Simulation summary

CdHg2S3 [Imm2] by GGA-PBEsol => cell volume per atom 25 Å³ per atom
orthorhombic Ag2 Al1 [#36] by r²SCAN => cell volume per atom 17 Å³ per atom
trigonal Ag1 Cl6 Mn1 Sc1 [#149] by MACE-MPA-0 (machine-learned potential) => cell volume per atom 26 Å³ per atom
monoclinic N1 O1 P1 [#9], +3% (001) biaxial strain by r²SCAN => cell volume per atom 13 Å³ per atom
RhPt5 [C2/m] by LDA => cell volume per atom 15 Å³ per atom
B2 RhAl [Pm-3m] by SCAN => cell volume per atom 13 Å³ per atom
rhombohedral B1 Br1 Cd2 Cl1 K1 O3 [#146] by GGA-PBEsol => cell volume per atom 25 Å³ per atom
orthorhombic Al1 As1 Bi3 Ga3 [#25] by GGA-PBEsol => cell volume per atom 29 Å³ per atom
cubic In3 Mg1 [#221] by GGA-PBEsol => cell volume per atom 24 Å³ per atom
monoclinic Ga4 In1 N4 Sb1 [#8] by r²SCAN => cell volume per atom 15 Å³ per atom
Ba2SnNbO6 [Fm-3m] by GGA-PBEsol => cell volume per atom 15 Å³ per atom
tetragonal Ag1 In1 S4 Zn2 [#121] by HSE => cell volume per atom 22 Å³ per atom
hcp Ru by GFN1-xTB (tight binding) => cell volume per atom 14 Å³ per atom; vs expt.: volume 13.55 Å³/atom (diffraction)
tetragonal Ta1 Zn3 Zr4 [#123] by PET-OMat-S (machine-learned potential) => cell volume per atom 19 Å³ per atom
trigonal As2 Li3 Y1 [#164] by HSE => cell volume per atom 17 Å³ per atom
trigonal As2 Fe3 [#164] by rMS-RPBEl => cell volume per atom 13 Å³ per atom